DFT results

Be3Mn4Si3O12S in P-43n by vdW-DF2 → elastic constant C33 155 GPa, elastic constant C44 52.6 GPa, elastic constant C66 52.6 GPa
antifluorite Be2B in Fm-3m by r²SCAN+rVV10 → elastic constant C33 271 GPa, elastic constant C44 143 GPa, elastic constant C66 143 GPa
C2CaK2O6 in R-3m by rVV10 → elastic constant C33 57.1 GPa, elastic constant C44 12.8 GPa, elastic constant C66 43.6 GPa
ilmenite FeO3Ti in R-3 by r²SCAN → elastic constant C33 259 GPa, elastic constant C44 54.8 GPa, elastic constant C66 89.4 GPa
hexagonal close-packed Tm by revTPSS → elastic constant C33 97.6 GPa, elastic constant C44 32.1 GPa, elastic constant C66 32.6 GPa; vs observed: C33 = 81.5 GPa (ultrasonic velocities at room temperature), C44 = 28.2 GPa (ultrasonic velocities at room temperature)
face-centered cubic Rh by AM05 → elastic constant C33 475 GPa, elastic constant C44 216 GPa, elastic constant C66 216 GPa; vs observed: C44 = 184 GPa (fcc, 300 K)
F3Sc in Pm-3m by AM05 → elastic constant C33 243 GPa, elastic constant C44 19.0 GPa, elastic constant C66 19.0 GPa
TiBe12 in I4/mmm by LDA → elastic constant C33 319 GPa, elastic constant C44 137 GPa, elastic constant C66 124 GPa